Calculated properties

Y2SnTe4 (yttrium tin telluride) in C2/m, #12 by PBEsol -> V/N 34.2 Å³/atom
intermetallic Hf3AgGa2 in P4/mmm, #123 by optB88-vdW -> V/N 18.8 Å³/atom
YBiO2I2 in P4mm, +2% biaxial strain in the (001) plane by rVV10 -> V/N 25.2 Å³/atom
AlCl3 (aluminum chloride) in R-3, #148, at p = 4.5 GPa by LDA -> V/N 18.4 Å³/atom [experiment: AlCl3 (C2/m) at ambient pressure: volume 22.09 Å³/atom (diffraction)]
B1 AlN, biaxial ε_∥ = -2%, (110) plane by r²SCAN -> V/N 7.9 Å³/atom [experiment: unstrained AlN (P63mc): volume 10.43 Å³/atom (diffraction)]
RbCu3SSe in P3m1, #156 by PET-OMAD-S (machine-learned potential) -> V/N 25.4 Å³/atom
CrO (chromium oxide) in P4_2/mmc, #131 by WC (remark: not the ground state) -> V/N 11.3 Å³/atom
Pb5HgSe6 in C2/m by PET-MAD-S 1.6 (machine-learned potential) -> V/N 28.7 Å³/atom
MnZn3Te4 in P-42m, -0.8% biaxial strain in the (110) plane by r²SCAN -> V/N 29.0 Å³/atom
intermetallic Ta3Ru in P4/mmm, #123 by PBEsol -> V/N 16.5 Å³/atom
Ge5SSe3Te in R3m, #160, at p = 1.5 GPa by HSE06 -> V/N 22.7 Å³/atom
intermetallic TaNbNi4Al6 in I4/mmm, #139 by HISS -> V/N 13.2 Å³/atom